[PBEsol] Pt2Ag3 (I4/mmm): atomic volume = 15.8 Å3/atom
[r2SCAN+D3(BJ)] hexagonal SiHI3 (P63), under an applied pressure of 2 GPa: atomic volume = 30.8 Å3/atom
[r2SCAN] Ba4SrCaN2Bi2 (Cmmm): atomic volume = 31.6 Å3/atom
[GFN1-xTB (tight binding)] B6NP5 (Pmm2), -3% biaxial strain in the (001) plane: atomic volume = 10.4 Å3/atom
[r2SCAN+rVV10] FeIr3 (I4/mmm): atomic volume = 13.7 Å3/atom
[PBEsol] tetragonal FeCo2Ni (P4/mmm): atomic volume = 10.6 Å3/atom
[r2SCAN] tetragonal Ta4V5 (I4/mmm): atomic volume = 15.5 Å3/atom
[PBEsol] La3Ni2O6 (I4/mmm), -1.2% biaxial strain in the (001) plane: atomic volume = 13.2 Å3/atom; vs experiment: unstrained La3Ni2O6 (I4/mmm): volume 13.83 Å³/atom (298 K, diffraction)